Rb2PtH4 in I4/mmm
functional: DFT-PBEsol
cell volume per atom: 20 Å3/atom

hafnium titanate in P4̄m2, at a pressure of 3 GPa
functional: DFT-r2SCAN
relative volume variation: -1.550 %

GeBiSb₃Te₇ in P3m1
functional: DFT-HSE06
remark: doubtful: the step to a band edge, which was taken from another method's bands, may not hold here
theoretical Eg^dir: 0.386 eV

stannous fluoride in P4₁2₁2, uniaxially strained by -1.6% along [100]
functional: PET-OMat-S (machine-learned potential)
remark: without LO-TO splitting
highest Γ-point phonon frequency: 408 cm⁻¹

RuCoPtNi in Pmmm
functional: PET-OMat-S (machine-learned potential)
remark: not the ground state; without LO-TO splitting
highest Γ-point phonon frequency: 231 cm⁻¹

K₂NaInAs₂ in Ibam
functional: PET-MAD-S 1.6+D3(BJ) (machine-learned potential)
cell volume per atom: 28 Å3/atom
experimental value: volume 29.26 Å³/atom (diffraction)

Nb₂WZrSe₈ in Imm2
functional: DFT (LDA)
density of states within about 0.4 eV of the Fermi energy: 0.646 states/eV per atom

BaGa₂ZrO₆ in P4/mmm
functional: DFT-PBEsol
remark: without LO-TO splitting
highest Γ-point phonon frequency: 784 cm⁻¹

Pt₂GeSi in Pmc2₁, constrained to the Ni₂GeSi lattice
functional: MS2
density of states within about 0.2 eV of the Fermi energy: 0.207 states/eV per atom

SiSn in P6₃mc, (0001) in-plane biaxial strain of -0.5%
functional: optB88-vdW
elastic strain energy: 0.636 meV atom⁻¹
avg. in-plane stress (+ = tension): -0.710 GPa

RuCoAl2 in P4/mmm
functional: DFT-PBEsol
Debye temperature derived from elastic moduli: 579.0 K

Cu₄SiCO₆ in C2, at a pressure of 8 GPa
functional: DFT-PBE
cell volume per atom: 13 Å3/atom